Compound & Symmetry & System & Theory & Remark & Result & measured \\
\hline
MgZrIrIn & F-43m & - & HSE06 & - & mean electron effective mass 0.92 m_e & - \\
YScAg$_{4}$ & C2/m, no. 12 & - & RPA@r²SCAN & doubtful: it includes the strain energy of another functional's geometry & formation energy -0.30 eV/atom & - \\
ordered VS$_{1.25}$Te$_{0.75}$ & P3m1, no. 156 & - & rVV10 & - & lowest optical phonon at the zone centre (negative if imaginary) -95.40 cm⁻¹ & - \\
MgYAlGe$_{2}$ & P3m1, no. 156 & - & MS-B86bl & - & density of states within about 0.2 eV of the Fermi level 0.154 states/eV per atom & - \\
Ga3B4P7 & I-4m2 & - & r²SCAN & without LO-TO splitting & highest zone-center phonon frequency 718 cm-1 & - \\
AuBr$_{3}$ & P$\bar{1}$, no. 2 & - & DD-RSH-CAM & - & calculated smallest direct gap 2.291 eV & - \\
RbLi5O6 & Imm2 & - & DSH & - & calculated band gap 7.06 eV & - \\
TaWAs2 & Imm2 & - & GGA-PBEsol & - & volume 16.5 Å³/atom & - \\
TaC & Cmcm, no. 63 & at the lattice parameters of TaB & PET-OMAD-S (machine-learned potential) & without LO-TO splitting & highest zone-center phonon frequency 567 cm-1 & - \\
NiAs-type IrSn & - & under 3 GPa & PET-OMat-S (machine-learned potential) & - & volume 19.5 Å³/atom & IrSn (P63/mmc) at ambient pressure: volume 19.05 Å³/atom (diffraction) \\
ordered In$_{0.5}$Ga$_{0.5}$Sb$_{0.75}$As$_{0.25}$ & P3m1, no. 156 & +3% biaxial strain parallel to (0001) & r²SCAN & - & lattice constant a 4.529 Å; lattice constant c 14.38 Å; density 5.261 g/cm³; mean distance to the nearest neighbour 2.694 Å; shortest distance from Sb to its first shell of neighbours 2.665 Å; longest distance from Sb to its first shell of neighbours 2.846 Å & - \\
NaCaP & P4/nmm & - & GGA-PBEsol & doubtful & hole mass (harmonic mean over directions) 0.450 m_e & - \\
Ta2NbRu2Cu & P4mm & - & r²SCAN & doubtful & Drude plasma energy (along c) 2.349 eV & - \\
ZrSi2-type HfGe$_{2}$ & - & -1.5% biaxial strain parallel to (001) & PET-MAD-S 1.6 (machine-learned potential) & - & lowest optical phonon at the zone centre (negative if imaginary) 80.01 cm⁻¹ & - \\
AuRb3KICl2 & Pm, #6 & - & SOGGA & doubtful: it includes the strain energy of another functional's geometry & formation energy -1.33 eV/atom & - \\
CaB$_{2}$SiO$_{6}$ & R$\bar{3}$, no. 148 & -1% biaxial strain parallel to (11$\bar{2}$0) & GGA-PBEsol & without LO-TO splitting & highest zone-center phonon frequency 1261 cm-1 & - \\
MgHfRuPt & F$\bar{4}$3m, no. 216 & - & r²SCAN & doubtful & phonon-limited resistivity at 300 K 10.6 μΩ cm & - \\
Hf$_{3}$Sn & Pm$\bar{3}$n, no. 223 & - & r²SCAN & without LO-TO splitting & highest zone-center phonon frequency 211 cm-1 & - \\
SnTe & P42/mmc & - & HSE06 & - & calculated band gap 0.00 eV & SnTe (NaCl type, Fm-3m): band gap 0.18 eV (at L) \\
Cu$_{2}$CdSiS$_{4}$ & Pmn2$_{1}$, no. 31 & -0.75% [010] uniaxial strain & GW (G0W0 from r²SCAN) & doubtful: the differences between the cells may be largely numerical noise or rounding & calculated smallest direct gap 1.887 eV & unstrained Cu2CdSiS4 (Pmn21): band gap 2.52 eV (powder, UV/Vis/NIR diffuse reflectance) \\
SrN6 & Fddd & at 7.5 GPa & PET-MAD-S 1.6 (machine-learned potential) & without LO-TO splitting & highest zone-center phonon frequency 2225 cm-1 & - \\
HfSnPt$_{2}$Se$_{8}$ & P2/m, no. 10 & +2.4% [100] uniaxial strain & vdW-DF-cx & - & energy relative to the unstrained cell 3.610 meV/atom; uniaxial stress, positive in tension 1.999 GPa & - \\
In$_{2}$Ga$_{4}$PAs$_{5}$ & Pmm2, no. 25 & - & B3LYP & - & lowest optical phonon at the zone centre (negative if imaginary) 52.64 cm⁻¹ & - \\
ordered Mg$_{0.5}$Cd$_{0.5}$PbP$_{2}$ & I$\bar{4}$, no. 82 & - & SevenNet-l3i5 (machine-learned potential) & - & formation energy 0.00 eV/atom & - \\